r2SCAN+rVV10 predicts that CsNa₂BP₂ (space group R-3m, No. 166) has a theoretical E_g of 1.7 eV.
HSE06 hybrid DFT gives PbSnSe₂ (space group Pmc2₁, No. 26) a theoretical E_g of 1.0 eV.
r2SCAN meta-GGA predicts that Si₅TeO₁₂ (space group C2, No. 5) has a theoretical E_g of 4.7 eV.
r2SCAN meta-GGA predicts that sodium ozonide (NaO₃) (space group Imm2, No. 44) has a theoretical E_g of 1.6 eV.
HSE06 hybrid DFT predicts that RuSb₂Te (space group P-1, No. 2) has a theoretical E_g of 0.6 eV. Measurements on RuSb2Te (skutterudite, Im-3) find a band gap of 1.2 eV.
HSE06 hybrid DFT predicts that orthorhombic sodium perchlorate (space group Cmcm, No. 63) has a theoretical E_g of 7.8 eV.
r2SCAN meta-GGA predicts that LuCuZn3Te5 (space group P3m1) has a theoretical E_g of 0.9 eV.
r2SCAN+rVV10 predicts that ZnSn2Cl6 (space group C2) has a theoretical E_g of 3.3 eV.
HSEsol gives zinc thioaluminate (ZnAl₂S₄) (space group R3m, No. 160) a theoretical E_g of 0.8 eV. Measurements on ZnAl2S4 (spinel, Fd-3m) find a band gap of 3.42 eV.
r2SCAN meta-GGA predicts that SrGa₂As₂ (space group P2/m, No. 10) has a theoretical E_g of 0.6 eV.
HSE06 hybrid DFT gives RhBiAs (space group P2₁/c, No. 14) a theoretical E_g of 0.0 eV.
r2SCAN meta-GGA gives EuAl2Si2 (space group P-3m1) a theoretical E_g of 0.0 eV.
r2SCAN0 predicts that sodium metaphosphate (NaPO₃) (space group P-1, No. 2) has a theoretical E_g of 8.5 eV.
HSE06 hybrid DFT gives MgSn₂F₆ (space group P2₁/c, No. 14) a theoretical E_g of 4.8 eV.
HSE06 hybrid DFT gives AcCuNb₂O₇ (space group I-4m2, No. 119) a theoretical E_g of 0.9 eV.
r2SCAN meta-GGA predicts that ReNiIr (space group P2₁/m, No. 11) has a theoretical E_g of 0.0 eV.
HSE06 hybrid DFT gives Rb₃AgSnO₅ (space group P-1, No. 2) a theoretical E_g of 2.0 eV.
r2SCAN+rVV10 gives tungsten dichloride dioxide (WO₂Cl₂) (space group Pnma, No. 62) a theoretical E_g of 2.4 eV. Measurements on WO2Cl2 (Cc) find a band gap of 2.8 eV (UV-vis diffuse reflectance).
r2SCAN+rVV10 gives NiS3 (space group Im-3) a theoretical E_g of 0.0 eV.
HSE06 hybrid DFT gives AgInSi₂As₄ (space group I-4, No. 82) a theoretical E_g of 0.9 eV.
r2SCAN+rVV10 predicts that Mn(NH₃)S (space group P2₁/m, No. 11) has a theoretical E_g of 2.6 eV.
HSE06 hybrid DFT predicts that CsLuSn (space group P4/nmm, No. 129) has a theoretical E_g of 1.2 eV.
DFT (PBE) predicts that GaCr4Se8 (space group F-43m) has a theoretical E_g of 0.0 eV.
r2SCANh predicts that LiMgP (space group P-43m) has a theoretical E_g of 2.5 eV. Experiment gives LiMgP (F-43m) a band gap of 2.43 eV (optical).